DFT results

DFT (PBE) gives NbMo in Cmmm (+2.25% shear strain between [010] and [100]) a lowest optical phonon frequency at Γ (imaginary shown as negative) of 189.8 1/cm. PET-OMat-S (machine-learned potential) predicts that ordered Ge0.25Si0.75C in P3m1, #156 has a Hill-averaged shear modulus GH of 172.3 GPa, an aggregate Young's modulus Y (VRH) of 400.6 GPa, a second-order elastic constant C11 of 449.0 GPa, a second-order elastic constant C12 of 95.34 GPa, a second-order elastic constant C13 of 48.40 GPa and a second-order elastic constant C33 of 496.3 GPa. PET-OMat-S (machine-learned potential) gives Ru3Ga2Sb2 in C2/m a volume of 19.1 A^3/atom. DFT (PBE) gives Rh4CoPb2P in Pbam a magnetic moment per atom of 0.00 Bohr magnetons per atom. DFT (PBEsol) predicts that Ti2CO2 in I-4m2, #119 (uniaxially strained by +1% along [100]) has a lowest optical phonon frequency at Γ (imaginary shown as negative) of 162.9 1/cm. LDA+SOC predicts that an isolated sheet of MoW2Te6 has an ionization potential (IP) of 4.79 eV. DFT (PBE) predicts that TaWCo6 in P-6m2, #187 (AFM, alternating (0001) planes) has a DOS near EF (about ±0.2 eV) of 0.998 states/eV per atom, a largest single-site spin moment (m_max) of 0.000 μ_B and an energy relative to the ferromagnetically initialized state of 0.10 meV per Co atom. DFT (PBEsol) gives InGaAs2 in P3m1 (remark: doubtful) a Hill-averaged shear modulus GH of 30.19 GPa, an aggregate Young's modulus Y (VRH) of 77.59 GPa, a second-order elastic constant C11 of 100.4 GPa, a second-order elastic constant C12 of 45.00 GPa, a second-order elastic constant C13 of 30.52 GPa and a second-order elastic constant C33 of 129.7 GPa. CHGNet 0.3.0 (machine-learned potential) predicts that LuNi4Sn in F-43m, #216 (+1% (001) biaxial strain) has a volume of 14.2 A^3/atom. In the lab, unstrained LuNi4Sn (F-43m) shows a volume of 14.18 Å³/atom (diffraction). r²SCAN+D3(BJ) gives TaWS2Se2 in P3m1, #156 (+2.4% (0001) biaxial strain) a relative change in the (0001) interplanar spacing of -0.696 %. DFT (PBEsol) predicts that SnHfO4 in Cmmm, #65 has a density of 8.085 g/cm3, a mean nearest-neighbour distance of 2.075 Å, a cell length a of 6.780 Å, a b-axis length of 6.835 Å, a c lattice constant of 3.202 Å and a ⟨d⟩ from the Hf site to its 6 NNs of 2.079 Å. MACE-MPA-0 (machine-learned potential) predicts that VNbO4 in I-4m2, #119 has a volume of 12.9 A^3/atom. DFT (PBEsol) predicts that ordered Mg0.5Zn0.5O in Pmn2_1, #31 has a volume of 11.9 A^3/atom. DFT (PBEsol) predicts that InAl2Sb3 in Cm, #8 has a ⟨d⟩ from the Sb site to its 4 NNs of 2.721 Å. DFT (PBEsol) predicts that germanium dioxide (GeO2) in Pccn, #56 has a hole eff. mass (directional harmonic avg.) of 2.714 m_0. GLLB-SC predicts that silver tantalate (AgTaO3) in R-3c, #167 has a calculated lowest direct bandgap of 4.187 eV. DFT-LDA gives TiVO4 in I-4m2, #119 (+2.25% [110]/[001] shear strain) a DOS near EF (about ±0.2 eV) of 0.566 states/eV per atom, a spin polarization ratio near the Fermi energy of 86.10 %, a largest single-site spin moment (m_max) of 0.826 μ_B, an E_strained − E_unstrained of 0.862 meV per atom and a τ of 1.138 GPa. vdW-DF-cx gives O3-type sodium chromium disulfide a lowest optical phonon frequency at Γ (imaginary shown as negative) of 166.2 1/cm. DFT (PBE) predicts that SnVS3Se in P3m1, #156 has a DOS near EF (about ±0.2 eV) of 0.539 states/eV per atom, a spin polarization ratio near the Fermi energy of -33.68 % and a largest single-site spin moment (m_max) of 0.327 μ_B. DFT (PBE) gives TiO2 in Fm-3m (on the lattice of HfO2) a calculated VBM–CBM gap of 1.01 eV. In experiments on unstrained TiO2 (phase not stated), the band gap is 3.2 eV (pure). GW (G0W0@PBE) gives ScAlN2 in P4/mmm a calculated VBM–CBM gap of 1.82 eV. DFT (PBE) gives SnWO5 in I4mm, #107 a density of 4.747 g/cm3, a mean nearest-neighbour distance of 1.872 Å, a cell length a of 5.341 Å, a c lattice constant of 9.384 Å and a ⟨d⟩ from the Sn site to its 5 NNs of 2.006 Å. DFT-LDA predicts that a sheet of CrGeTe3 has a largest single-site spin moment (m_max) of 3.423 μ_B. rigid-ion Morse (force field) gives Ruddlesden-Popper strontium orthostannate in I4/mmm, #139 (+2.4% (100) biaxial strain) a lowest optical phonon frequency at Γ (imaginary shown as negative) of 81.71 1/cm. MACE-MPA-0+D3(BJ) (machine-learned potential) predicts that ordered Ge0.5Si2.5N4 in Pm, #6 (+1% (001) biaxial strain) has a volume of 10.9 A^3/atom. PBE+U gives GdCrB3C in Pbam, #55 an enthalpy of formation of -0.41 eV atom⁻¹. DFT (PBE) predicts that Mn2AuAl in Pmmm (+0.75% biaxial strain in the (001) plane) has a DOS near EF (about ±0.2 eV) of 0.721 states/eV per atom, a Fermi-surface average of vF of 3.292 10⁵ m/s, a spin polarization ratio near the Fermi energy of -48.71 % and a largest single-site spin moment (m_max) of 3.336 μ_B. SevenNet-0 (machine-learned potential) gives ordered Hf0.5Ti0.5Si2 in Amm2, #38 (uniaxially strained by -1% along [001]) an E_strained − E_unstrained of 0.469 meV per atom and a stress along the uniaxial loading direction (positive for tension) of -0.952 GPa. DFT (PBE) gives BaVBi2 in I4/mmm, #139 a magnetic moment per atom of 0.00 Bohr magnetons per atom. DFT (PBE) predicts that NbWGeSi3 in Amm2, #38 (+3.6% (100) biaxial strain) has a volume of 15.6 A^3/atom. DFT-LDA predicts that antiperovskite Sc3BIn in Pm-3m, #221 has a DOS near EF (about ±0.2 eV) of 0.979 states/eV per atom, a Hill-averaged shear modulus GH of 56.84 GPa, an aggregate Young's modulus Y (VRH) of 140.1 GPa, a second-order elastic constant C11 of 167.6 GPa, a second-order elastic constant C12 of 47.00 GPa and a second-order elastic constant C44 of 54.65 GPa. r2SCAN meta-GGA predicts that Mg2CdZn3O6 in Cm, #8 (uniaxially strained by -1.5% along [001]) has an E_strained − E_unstrained of 0.914 meV per atom and a stress along the uniaxial loading direction (positive for tension) of -1.529 GPa.